Computed values

B3LYP gives Ti2Na2Sb2O in I4/mmm, No. 139 an atomic volume of 21 Å^3/atom. Experiment gives it a volume of 20.40 Å³/atom (diffraction).